Computed values

antifluorite Mg2Ge (Fm-3m) | r²SCAN | calculated max. energy gap near E_F 0.414 eV | calculated ε(lowest unoccupied) − ε(highest occupied) 0.414 eV; vs expt.: band gap 0.57 eV (CaF2 type, indirect, optical)
InGa2AlAs4 (P-4m2), Cd substituting for In, 1 in 4 | HSE06 | calculated max. energy gap near E_F 0.829 eV | calculated ε(lowest unoccupied) − ε(highest occupied) 0.000 eV | maximum spin magnetic moment on a single atom 0.101 μB
monoclinic Sb2SeTe2 (C2/m) | GGA-PBEsol | volume 29.8 Å³/atom; vs expt.: Sb2SeTe2 (R-3m): volume 30.32 Å³/atom (302 K, diffraction)
antifluorite Li2S (Fm-3m), (111) surface, 6.6 Å film | r²SCAN | calculated lowest direct band-gap energy E_dir 4.147 eV
cubic PdIn (Pm-3m), silver atom occupying an indium lattice site (AgIn), on 1 of 16 sublattice sites | WC | electronic DOS in a window of about ±0.4 eV centered on the Fermi energy 0.338 states/eV per atom
monoclinic TiWO4 (Pc) | r²SCAN | E_form -2.57 eV atom⁻¹
CsCl-type LiPb(1 1 0) surface, 7.4 Å thin film | r²SCAN+D3(BJ) | calculated energy band gap 0.00 eV
KCuMnS2 (I-4m2) | WC | magnetization M 1.00 μ_B/atom
ZrO2 (P42/nmc), (100) surface, 9.1 Å film | LDA | surface formation energy 1.80 J/m2; vs expt.: ZrO2 (tetragonal, P42/nmc): mean surface energy 0.9 J/m² (powder, nanostructure, surface enthalpy, nanocrystalline, area from XRD crystallite size, oxide melt solution calorimetry)
rhombohedral PdNi4(10-11) surface (R-3m), 8.9 Å thin film | GGA-PBE | surface formation energy 1.86 J/m2
tetragonal Sr2HfSnO6(1 0 0) surface (I4/m), 5.7 Å thin film | GGA-PBE | electron affinity χ 2.43 eV
tetragonal NaCuSe (P4/nmm), neutral vacant selenium site (VSe), 24-atom cell, chemical potentials of the pure elements | GGA-PBEsol | E_form 2.65 eV
trigonal Ge2SbGaTe5 (P3m1), bismuth atom occupying an antimony lattice site (BiSb), on 1 of 4 sublattice sites | rev-vdW-DF2 | electronic DOS in a window of about ±0.4 eV centered on the Fermi energy 0.337 states/eV per atom
rock salt InN(0 0 1) surface (Fm-3m), 9.4 Å thin film | PW91 | electronic DOS in a window of about ±0.2 eV centered on the Fermi energy 0.086 states/eV per atom
orthorhombic Cu6SbAsSe8 (Amm2) | r²SCAN | E_form -0.22 eV atom⁻¹
tetragonal LiBeP(1 0 0) surface (P4/nmm), 3.6 Å thin film | GGA-PBE | electron affinity χ 2.27 eV
orthorhombic RhCo2(0 0 1) surface (Immm), 15.4 Å thin film | GGA-PBEsol (remark: doubtful) | electronic DOS in a window of about ±0.2 eV centered on the Fermi energy 1.377 states/eV per atom
monoclinic AgIn(1 0 0) surface (C2/m), 7.2 Å thin film | r²SCAN | surface formation energy 0.60 J/m2
Hg4SeS3 (P-43m) | AM05 (remark: doubtful) | G_H 11.69 GPa | VRH Young's modulus 32.75 GPa | VRH Poisson's ratio 0.400 | longitudinal acoustic velocity (polycrystalline average) 3.071 km s⁻¹ | transverse acoustic velocity v_T in polycrystalline form 1.252 km s⁻¹ | Debye temperature from elastic constants 140.3 K
WC-type NbN | GGA-PBEsol | unit-cell edge length a 2.934 angstrom | lattice constant c 2.856 angstrom; vs expt.: a = 2.94, c = 2.79 Å (diffraction)
rhombohedral TaNbMo3 (R3m) | PET-OMat-S (machine-learned potential) | c44 98.83 GPa | VRH Poisson's ratio 0.337 | longitudinal acoustic velocity (polycrystalline average) 5.472 km s⁻¹ | transverse acoustic velocity v_T in polycrystalline form 2.715 km s⁻¹ | Debye temperature from elastic constants 355.1 K
alpha-quartz GeO2 (P3_221) | HSE06@PBE | calculated energy band gap 4.86 eV; vs expt.: band gap 6.6 eV (hexagonal, quartz type)
orthorhombic AuCuSn8 (C222) | GGA-PBEsol (remark: doubtful: it includes the strain energy of another functional's geometry) | E_form -0.04 eV atom⁻¹
trigonal W2CO(11-20) surface (P3m1), 8.8 Å thin film | GGA-PBEsol | surface formation energy 0.64 J/m2
InAu2BiSb2 (R3m), (11-20) surface, 4.6 Å film | PET-OMat-S (machine-learned potential) | surface formation energy 0.25 J/m2
cubic LiPt7 (Fm-3m) | GGA-PBE | electronic DOS in a window of about ±0.4 eV centered on the Fermi energy 1.022 states/eV per atom
tetragonal Sr4Zr2SnPbO12 (P4/m) | GGA-PBE | ρ 6.094 g cm⁻³ | mean nearest-neighbour (NN) spacing 2.196 angstrom | unit-cell edge length a 5.833 angstrom | lattice constant c 8.417 angstrom | average bond length from Sn to its 6 closest atoms 2.090 angstrom | average bond length from Pb to its 6 closest atoms 2.174 angstrom
trigonal PtCu2Al6 (P-3m1), silicon atom occupying an aluminum lattice site (SiAl) (next to 1 Cu and 3 Pt), Si doping level: 16.7% | GGA-PBEsol | unit-cell edge length a 4.067 angstrom | lattice constant c 9.956 angstrom | ⟨d⟩ from the doped site to its 4 NNs 2.471 angstrom | volume change per atom -2.102 %
orthorhombic W3GeSi5 (Fmm2), neutral oxygen in an interstitial position (O_i), supercell size: 27 atoms | r²SCAN+D3(BJ)-ATM | electronic DOS in a window of about ±0.4 eV centered on the Fermi energy 0.166 states/eV per atom
InGaS3 (R3c) | LDA | G_H 25.08 GPa | VRH Young's modulus 68.73 GPa | ω_max(Γ) of the simulation cell 359.4 cm⁻¹ | mixing energy relative to In2S3 and Ga2S3 in the R-3c structure 16.14 meV/atom | VRH Poisson's ratio 0.370 | longitudinal acoustic velocity (polycrystalline average) 5.042 km s⁻¹
orthorhombic ordered ZnTe0.75Se0.25 (Amm2) | GGA-PBEsol | bulk modulus B_0 53 GPa
triclinic In2Ga5As7 (P1), neutral vacant arsenic site (VAs) (site 7 of 7), 28-atom cell, chemical potentials of the pure elements | r²SCAN (remark: doubtful: it includes the strain energy of another functional's geometry) | E_form 3.77 eV